When Sr (Fm-3m) is measured, the volume is 56.32 Å³/atom (diffraction). LDA gives bcc strontium a cell volume per atom of 48.1 Å³/atom. SevenNet-0 (machine-learned potential) predicts that tetragonal HgSc2S4 [No. 82] (pressurized to 2 GPa) has a cell volume per atom of 25.9 Å³/atom. Experiment gives AuGa2 (Fm-3m) a volume of 18.57 Å³/atom (diffraction). PBE gives fluorite-type AuGa2 a cell volume per atom of 19.9 Å³/atom. Experimentally, TiSe2 (P-3m1) has a volume of 21.60 Å³/atom (diffraction). GFN1-xTB (tight binding) gives tetragonal titanium diselenide (TiSe2) [No. 137] (remark: doubtful) a cell volume per atom of 19.5 Å³/atom. MACE-MPA-0 (machine-learned potential) predicts that tetragonal InNaO [No. 123] has a cell volume per atom of 16.7 Å³/atom. In the lab, unstrained SiC (P3m1) shows a volume of 10.34 Å³/atom (diffraction). Tersoff (force field) predicts that 21R-silicon carbide [No. 160] (under uniaxial strain of -0.75% in the [1-100] direction) has a cell volume per atom of 10.0 Å³/atom. PBE gives monoclinic ScTi4TaGa8 [No. 12] (under uniaxial strain of -3% in the [001] direction) a cell volume per atom of 16.3 Å³/atom. PET-OMat-S (machine-learned potential) predicts that InGaAl2O6 [Cm] (-3% biaxial strain in the (010) plane) has a cell volume per atom of 10.7 Å³/atom. GFN1-xTB (tight binding) gives orthorhombic W3MoSe8 [No. 25] (pressurized to 1.5 GPa) a cell volume per atom of 18.5 Å³/atom. r2SCAN gives TiTaMo4 [P2/m] (-1.5% biaxial strain in the (001) plane) a cell volume per atom of 15.8 Å³/atom. RPBE predicts that monoclinic W7Mo [No. 12] has a cell volume per atom of 16.1 Å³/atom. WC predicts that tetragonal GaAlSb2 [No. 115] has a cell volume per atom of 28.9 Å³/atom.